Simulation summary

compound; space group; theory; result; experiment
lead monoxide; P4/nmm; r²SCANh; theoretical Eg^dir 3.08 eV; smallest direct gap 2.84 eV (300 K, optical absorption)
nickel orthotellurate; R3; rVV10; E_form -0.98 eV/atom; formation enthalpy -1265 kJ/mol (powder, 298 K, transpiration vapour pressure)
AgCs2F4; Cmce; r²SCAN+D4; "unit-cell parameter a 14.281 angstrom; b-axis length 6.423 angstrom; lattice parameter c 6.422 angstrom"; -
α-AuTi; -; MS2; "unit-cell parameter a 3.307 angstrom; lattice parameter c 6.044 angstrom"; a = 3.335, c = 6.028 Å
magnesia; Fm-3m; r²SCAN+rVV10; "highest Γ phonon frequency (with NAC) 725 1/cm; longitudinal-optical (LO) phonon frequency at the Brillouin zone center 725 1/cm"; zone-centre LO phonon 743 cm⁻¹
MgSe4SnSr; Fdd2; r²SCAN0; E_form -1.36 eV/atom; -
cubic lanthana; -; PBE; atomic volume 18.6 A^3/atom; volume 18.62 Å³/atom (diffraction)
hauerite (manganese disulfide); -; PBE+U; local spin moment on Mn 4.45 Bohr magnetons; ordered moment 5 μB (for Mn, 4.2 K)